Task: estimate the an estimate of Ce³⁺'s light (PBEsol ΔSCF and a learned potential's force constants) result for orthorhombic KGdF4.
Answer: Ce(III) luminescence Stokes shift (est.) 0.90 eV and estimated bandwidth of each component of the Ce³⁺ emission doublet at room temperature 376 meV

Q: What does an estimate of Ce³⁺'s light (PBEsol ΔSCF and a learned potential's force constants) give for Ba4SrH4(CN2)3 (space group C2/m)?
A: The Ce(III) luminescence Stokes shift (est.) is 0.34 eV and the estimated bandwidth of each component of the Ce³⁺ emission doublet at room temperature is 239 meV.

Q: What does an estimate of Ce³⁺'s light (PBEsol ΔSCF and a learned potential's force constants) give for Cs2RbLuH6 (space group I4/m)?
A: The Ce(III) luminescence Stokes shift (est.) is 0.41 eV and the estimated bandwidth of each component of the Ce³⁺ emission doublet at room temperature is 379 meV.

Task: estimate the an estimate of Ce³⁺'s light (PBEsol ΔSCF and a learned potential's force constants) result for monticellite (CaMgSiO4) (space group Pnma).
Answer: Ce(III) luminescence Stokes shift (est.) 0.24 eV and estimated bandwidth of each component of the Ce³⁺ emission doublet at room temperature 213 meV

Q: What does an estimate of Ce³⁺'s light (r2SCAN+U ΔSCF and a learned potential's force constants) give for Ba2YAlO5 (space group P21/m)?
A: The Ce(III) luminescence Stokes shift (est.) is 0.37 eV and the estimated bandwidth of each component of the Ce³⁺ emission doublet at room temperature is 258 meV.

Task: estimate the an estimate of Ce³⁺'s light (r2SCAN+U ΔSCF and a learned potential's force constants) result for Cs16Rb8La8H4OF42 (space group P1) (site: La1).
Answer: Ce(III) luminescence Stokes shift (est.) 0.36 eV and estimated bandwidth of each component of the Ce³⁺ emission doublet at room temperature 336 meV

Task: estimate the an estimate of Ce³⁺'s light (r2SCAN+U ΔSCF and a learned potential's force constants) result for CaLu2O4 (space group Pnma).
Answer: Ce(III) luminescence Stokes shift (est.) 0.40 eV and estimated bandwidth of each component of the Ce³⁺ emission doublet at room temperature 249 meV

Task: estimate the an estimate of Ce³⁺'s light (r2SCAN+U ΔSCF and a learned potential's force constants) result for LaYI2Cl4 (space group Amm2).
Answer: Ce(III) luminescence Stokes shift (est.) 0.27 eV and estimated bandwidth of each component of the Ce³⁺ emission doublet at room temperature 199 meV

Task: estimate the an estimate of Ce³⁺'s light (r2SCAN+U ΔSCF and a learned potential's force constants) result for CaGeN2 (space group I-42d).
Answer: Ce(III) luminescence Stokes shift (est.) 0.16 eV and estimated bandwidth of each component of the Ce³⁺ emission doublet at room temperature 160 meV

Task: estimate the an estimate of Ce³⁺'s light (r2SCAN+U ΔSCF and a learned potential's force constants) result for ordered BaSr1.5Ca0.5B2O6 (space group P2/m).
Answer: Ce(III) luminescence Stokes shift (est.) 0.49 eV and estimated bandwidth of each component of the Ce³⁺ emission doublet at room temperature 297 meV

Task: estimate the an estimate of Ce³⁺'s light (r2SCAN+U ΔSCF and a learned potential's force constants) result for Sr3PI3 (space group I4132).
Answer: Ce(III) luminescence Stokes shift (est.) 0.14 eV and estimated bandwidth of each component of the Ce³⁺ emission doublet at room temperature 142 meV

Q: What does an estimate of Ce³⁺'s light (PBEsol ΔSCF and a learned potential's force constants) give for SrCa2Al2N4 (space group Cc)?
A: The Ce(III) luminescence Stokes shift (est.) is 0.29 eV and the estimated bandwidth of each component of the Ce³⁺ emission doublet at room temperature is 223 meV.

Q: What does an estimate of Ce³⁺'s light (r2SCAN+U ΔSCF and a learned potential's force constants) give for Sr2YGa2S6F (space group P-421m) (remark: in a strongly distorted host)?
A: The Ce(III) luminescence Stokes shift (est.) is 0.29 eV and the estimated bandwidth of each component of the Ce³⁺ emission doublet at room temperature is 216 meV.

Q: What does an estimate of Ce³⁺'s light (r2SCAN+U ΔSCF and a learned potential's force constants) give for Li2LaAlO4 (space group I-42m)?
A: The Ce(III) luminescence Stokes shift (est.) is 0.19 eV and the estimated bandwidth of each component of the Ce³⁺ emission doublet at room temperature is 183 meV.

Q: What does an estimate of Ce³⁺'s light (r2SCAN+U ΔSCF and a learned potential's force constants) give for LiYH4 (space group I41/a) (remark: in a strongly distorted host)?
A: The Ce(III) luminescence Stokes shift (est.) is 0.50 eV and the estimated bandwidth of each component of the Ce³⁺ emission doublet at room temperature is 397 meV.

Q: What does an estimate of Ce³⁺'s light (PBEsol ΔSCF and a learned potential's force constants) give for ordered Ba0.25Ca0.75Mg2N2 (space group P-3m1)?
A: The Ce(III) luminescence Stokes shift (est.) is 0.29 eV and the estimated bandwidth of each component of the Ce³⁺ emission doublet at room temperature is 221 meV.